First-principles data

cubic TiO2 [Fd-3m]
functional: PBE
remark: doubtful
hole mass (harmonic mean over directions): 1.309 m_e
experiment: TiO2 (anatase, I41/amd): hole mass = 0.8 m_e (298 K)

cubic ScBi [Fm-3m], at 16 GPa
functional: LDA
density of states within about 0.2 eV of the Fermi level: 0.184 states/eV per atom
mean Fermi velocity: 7.454 10⁵ m/s

monoclinic TaNbS5 [Pm]
functional: WC
remark: doubtful: it includes the strain energy of another functional's geometry
energy of formation: -0.7 eV/atom

antiperovskite Sm3InN, +1.5% uniaxial strain along [001], other dimensions held
functional: PET-OMat-S (machine-learned potential)
energy relative to the unstrained cell: 2.605 meV/atom
uniaxial stress, positive in tension: 2.223 GPa

WC-type NbN [P-6m2]
functional: PBE
volume: 11 Å³/atom
experiment: volume = 10.44 Å³/atom (diffraction)

monoclinic ordered Hf0.25Zr0.75O2 [Pm], +2.4% biaxial strain in the (001) plane
functional: revTPSS
calculated smallest direct gap: 4.499 eV

rhombohedral PbMgSeTe [R3m]
functional: vdW-DF
hole mass (harmonic mean over directions): 0.324 m_e

cubic Zr3N4 [Fd-3m]
functional: PBEsol
volume: 13 Å³/atom
experiment: Zr3N4 (I-43d): volume = 10.94 Å³/atom (diffraction)

hexagonal In2CuSn3 [P63/mmc], on the lattice of Au2CuSn3
functional: PBE+SOC
remark: doubtful
density of states within about 0.4 eV of the Fermi level: 0.424 states/eV per atom

Al6Se7 [P21/m]
functional: PET-OMat-S (machine-learned potential)
remark: without LO-TO splitting
top optical phonon: 413 cm-1

trigonal AgAlS2 [P3m1]
functional: r2SCAN
remark: without LO-TO splitting
top optical phonon: 445 cm-1

vacancy-ordered layered perovskite Cs3Bi2Br9, +4.5% uniaxial strain along [1-100], other dimensions held
functional: PBEsol
mean electron mass: 0.40 m_e

PbSrTi2O6 [P-6m2]
functional: BLYP
remark: doubtful: it includes the strain energy of another functional's geometry
energy of formation: -2.7 eV/atom

AgGaOS [Pmm2], -1.2% biaxial strain in the (010) plane
functional: PBEsol
longest distance from S to its first shell of neighbours: 2.489 Å
strain normal to the (010) plane: 1.162 %

trigonal ZrSi5C3Ge3 [P3m1]
functional: SCAN
remark: doubtful
density of states within about 0.4 eV of the Fermi level: 0.335 states/eV per atom

trigonal ordered ZrGe0.5Si0.5O4 [P3], -0.75% uniaxial strain along [11-20]
functional: HSE06@PBE
calculated band gap: 6.3 eV